DFT results

According to r2SCAN+rVV10, the (110) surface of Ti3Co2 (space group P4/mmm) (8.3 Å film) (remark: doubtful) has a magnetization M of 0.1 Bohr magnetons per atom.
According to MS-PBEl, Sb₃SeZr₅ (space group P6₃/mcm, No. 193) has a density of states N(E) averaged over approximately EF ± 0.4 eV of 0.575 states/eV per atom.
According to PET-MAD-S 1.6 (machine-learned potential), PbPo₂Sn (space group R3̄m, No. 166) (remark: without LO-TO splitting) has a highest Γ-point phonon frequency of 82 cm^-1.
At the HSE06 hybrid DFT level, Al₆Co₂PtRh₃ (space group Cmmm, No. 65) shows a density of states N(E) averaged over approximately EF ± 0.4 eV of 0.216 states/eV per atom, an electron spin polarization in an energy window around EF of 31.54 % and a largest single-site spin moment (m_max) of 1.269 Bohr magnetons.
According to r2SCAN+D3(BJ), InScZr(100) (space group I4mm, No. 107) (d_slab = 4.9 Å) has a surface energy σ of 1.8 J/m2.
According to HSE06 hybrid DFT, F₆MgSrZn (space group P312, No. 149) has a computed energy band gap of 7.8 eV.
According to OFR2, a neutral W vacancy in W3Mo3Al2 (space group R32) (32-atom cell, from the pure elements) (remark: doubtful: it includes the strain energy of another functional's geometry) has a formation energy of 3.4 eV.
According to DFT (PBEsol), Ga incorporated on the Al sublattice in full-Heusler AlAu₂Sc (on 1 of 8 sublattice sites) has an energy of substitution of 0.3 eV.
At the DFT (PBEsol) level, CrN₅Nb₄ (space group I4/m, No. 87) (remark: without LO-TO splitting) shows a highest Γ-point phonon frequency of 591 cm^-1.
According to DFT (PBEsol), Hg incorporated on the Au sublattice (next to 1 Au, 1 In and 6 Sn) in Au₂InSn₃ (space group P6̄m2, No. 187) (on 1 of 12 sublattice sites) has a density of states N(E) averaged over approximately EF ± 0.4 eV of 0.436 states/eV per atom.
At the r2SCAN+SOC level, a neutral Nb vacancy (site 5 of 6) in Nb10Ga3Sn3 (space group P1) (32-atom cell, from the pure elements) (remark: doubtful: it includes the strain energy of another functional's geometry) shows a formation energy of 1.8 eV.
At the r2SCAN+rVV10 level, NbSe₆Te₂W₃ (space group P3m1, No. 156) shows a cell length a of 3.399 Å and a lattice parameter c of 26.56 Å.
At the r2SCAN meta-GGA level, Sb substituting for Ge (4-fold site) in Ti2IrGe2 (space group C2/m) (1 in 12) shows an energy of substitution of 1.1 eV.
As measured, BaGaGeH (P3m1) has a = 4.334, c = 5.189 Å (diffraction). At the r2SCAN meta-GGA level, BaGaGeH (space group P3m1) shows a cell length a of 4.328 Å and a lattice parameter c of 5.247 Å.
According to DFT (PBEsol), a neutral Mn-on-Ti antisite in MnO₄Ti (space group P2/c, No. 13) (calculated in a cell of 24 atoms) (remark: not the ground state) has a computed largest energy gap near the Fermi level of 0.479 eV and a computed E_LUMO − E_HOMO of 0.479 eV.
At the HSE06 hybrid DFT level, Ni incorporated on the Al sublattice in sodalite-type Al₆Ca₄O₁₃ (on 1 of 12 sublattice sites) shows a cell length a of 8.813 Å, an average distance from the dopant site to its 4 nearest neighbors of 1.830 Å and a volume change per atom of 0.492 %.
According to r2SCAN meta-GGA, a neutral Ni vacancy (site 2 of 2) in Ni3Se4O10Cl2 (space group C2/m) (38-atom cell) (remark: not the ground state) has a total spin moment ms of the cell of 8 Bohr magnetons and a largest single-site spin moment (m_max) of 1.669 Bohr magnetons.
At the DFT (PBEsol) level, S incorporated on the Br sublattice in BrCs₂HfI₅ (space group I4mm, No. 107) (on 1 of 4 sublattice sites) shows an energy of substitution of 2.2 eV.
According to N12, BaCuSn(010) (space group C2/m, No. 12) (d_slab = 4.4 Å) has an E_vac − EF of 2.2 eV.
According to LDA+SOC, a (0001)-oriented film of AuCu₂Sn₄ (thickness: approx. 9 Å, indexing: ordered cell, substitution: Pb for outermost Sn) has a density of states N(E) averaged over approximately EF ± 0.2 eV of 0.522 states/eV per atom.
According to r2SCAN meta-GGA, CoPdO3 (space group R-3) has a density of states N(E) averaged over approximately EF ± 0.4 eV of 0.666 states/eV per atom.
According to r2SCAN meta-GGA, C₄Mg₇Pd (space group Fd3̄m, No. 227) (long dopant–dopant distance) has a computed largest energy gap near the Fermi level of 0.269 eV and a computed E_LUMO − E_HOMO of 0.000 eV.
According to r2SCAN meta-GGA, Hf₂N₆W₃Zr (space group P3, No. 143) has a computed energy band gap of 0.0 eV.
According to HISS, N₆OP₄(010) (space group Pnnm, No. 58) (d_slab = 3.4 Å) has a computed Eg^dir of 2.776 eV.
At the r2SCAN meta-GGA level, Mn incorporated on the Al sublattice (site 1 of 2) in D022 Al₃Ti (space group I4/mmm, No. 139) (on 1 of 27 sublattice sites) shows a cell length a of 3.836 Å, a lattice parameter c of 8.514 Å, an average distance from the dopant site to its 12 nearest neighbors of 2.809 Å and a volume change per atom of 0.077 %.
According to r2SCAN meta-GGA, a neutral Ba vacancy in BaMgAl2Si (space group Imm2) (25-atom cell) has a mean radial displacement of the defect's first coordination shell (positive outward) of -0.036 Å and a max. displacement of host atoms of 0.174 Å.
According to HSE12, C40 Ge₂Nb(0001) (d_slab = 11.3 Å) (remark: doubtful: it includes the strain energy of another functional's geometry) has a surface energy σ of 2.1 J/m2.
According to r2SCAN meta-GGA, the (110) surface of Y2Sc3 (space group I4/mmm) (9.5 Å film) (remark: doubtful: it includes the strain energy of another functional's geometry) has a surface energy σ of 1.1 J/m2.
At the r2SCAN+rVV10 level, Cd incorporated on the Mg sublattice (site 2 of 3) in CaMg₅Pt₆ (space group Cmmm, No. 65) (on 1 of 15 sublattice sites) shows a density of states N(E) averaged over approximately EF ± 0.4 eV of 0.231 states/eV per atom.
According to BEEF-vdW, Al₂AuMg₈(001) (space group Immm, No. 71) (d_slab = 7.1 Å) (remark: doubtful) has a density of states N(E) averaged over approximately EF ± 0.2 eV of 0.553 states/eV per atom.
At the mBEEF level, K2HF (space group P4/mmm) shows a computed largest energy gap near the Fermi level of 4.853 eV and a computed E_LUMO − E_HOMO of 4.853 eV.
According to DFT (PBEsol), AsCaGaO (space group P6₃mc, No. 186) (remark: doubtful: two programs disagree under PBEsol) has an electron effective mass of 0.13 m_e.